| Compound | Space group | System | Theory | Remark | Result | experimental value |
|---|---|---|---|---|---|---|
| TaNbO4 | C2/m | Li interstitial (Li_{i}) | the study of a defect (r2SCAN, against HSE06's band edges) | - | ΔHf of the defect at EF = E_VBM + Eg/2 in its most favorable growth limit 1.55 eV; midgap interstitial formation energy E_form relative to the elemental phase -0.56 eV | - |
| Hf2N (dihafnium nitride) | P42/mnm | dilute Pt impurity | r²SCAN | - | dissolution energy of platinum 1.66 eV; heat of solution of platinum at its solubility limit 4.29 eV; volume change per Pt solute atom 22.0 Å^3 | - |
| pyrochlore bismuth ruthenate | - | - | GGA-PBEsol | - | area-averaged γ of the equilibrium crystal shape (ECS) 1.029 J/m2; flatness of the minimum-surface-energy crystal shape 1; equilibrium crystal shape (ECS) elongation 1; energy of formation for a particle 5 nanometres in size -1.088 eV per atom | - |
| Ag3Mn(IO3)6 | P-1 | face: (0 0 1) | r²SCAN | - | surface energy of the most stable (001) termination 0.27 J/m2 | - |
| Sc2Ge2O7 | Fd-3m | interstitial Li | the study of a defect (r2SCAN, against HSE06's band edges, with one trapped carrier's self-interaction removed) | - | ΔHf of the defect at EF = E_VBM + Eg/2 in its most favorable growth limit 1.63 eV; midgap interstitial formation energy E_form relative to the elemental phase -0.60 eV | - |
| SrUF6 | Fm-3m | - | r2SCAN+rVV10 | the magnetic order is undecided | total magnetic moment per atom 0.2 μ_B/atom | - |
| BaEr2Se4 | Pnma | - | r2SCAN+rVV10 | - | V/N 28 Å³ per atom | volume 27.92 Å³/atom (100 K, diffraction) |
| Sr5Fe5O14(310) | C2/m | - | r²SCAN | - | surface energy γ 1.2 J/m2 | - |
| SrSn3Te4 | P4/mmm | - | r2SCAN+rVV10 | - | bulk modulus K 41 GPa | - |
| Mn11Sb8 | Pmn21 | - | r²SCAN | the magnetic order is undecided | total magnetic moment per atom 0.7 μ_B/atom | - |
| K4Bi2O5 | P-1 | - | r²SCAN | - | mass density 4.79 g/cc; energy relative to competing phases 3 meV/atom; cohesive energy per atom 3.52 eV per atom | - |
| CuBi3 | R-3m | - | r2SCAN+rVV10 | - | G-modulus 20 GPa; modulus of elasticity in tension 55 GPa | - |
| Ba5Sr4Ca4 | I4/m | - | r2SCAN+rVV10 | - | mass density 2.78 g/cc; energy relative to competing phases 20 meV/atom; cohesive energy per atom 2.13 eV per atom; DOS at the Fermi level 0.64 per eV per atom | - |
| CaMnGe | P4/nmm | - | r²SCAN | - | mass density 4.34 g/cc; energy relative to competing phases -93 meV/atom; cohesive energy per atom 3.68 eV per atom | - |
| TaNb6In(111) | Pm-3 | - | r²SCAN | - | surface energy γ 2.4 J/m2 | - |
| Na2ZnBr4 | Pnma | - | r2SCANh | - | calculated band gap Eg 5.2 eV | - |